Simulation summary

With r2SCAN, we obtain for InO6PbSbSr (space group F-43m, no. 216) a ΔE_f of -2.0 eV/atom.
Calculations on ordered Ba0.5Sr0.5O2 (space group C2/m, no. 12) with SevenNet-0 (machine-learned potential) yield a volume of 16 A^3/atom.
Calculations on O6SY2 (space group I-42m, no. 121) with revTPSS yield a volume of 13 A^3/atom.
With SevenNet-l3i5 (machine-learned potential), we obtain for AuCu2Ni3Sn2 (space group Amm2, no. 38) a volume of 15 A^3/atom.
With HSE06, we obtain for F6KP (space group R-3, no. 148) an electron band mass of 0.59 m0.
Calculations on Ba3Hf2S7 (space group I4/mmm) (+3.6% shear strain between [110] and [001]) with rSCAN yield a theoretical smallest direct gap of 1.060 eV.
With HSE06, we obtain for Au4Bi4Cu (space group I-42m, no. 121) (P = 4 GPa) a theoretical energy band gap of 0.0 eV.
Calculations on CaAs (space group Fm-3m) with LDA yield a volume of 25 A^3/atom. In experiments on CaAs (P-62m), the volume is 26.39 Å³/atom (diffraction).
Calculations on Zr2BN (space group Cmcm) with PBEsol yield a ΔE_f of -1.4 eV/atom.
Calculations on NiSi3Ti (space group Cmmm, no. 65) with r²SCAN+rVV10 yield a ΔE_f of -0.4 eV/atom.
With HISS, we obtain for AsLa4S7 (space group P-4m2, no. 115) a theoretical energy band gap of 0.0 eV.
With HSE03, we obtain for Al4NbPt2Ta2 (space group C222, no. 21) (P = 4 GPa) a volume of 16 A^3/atom.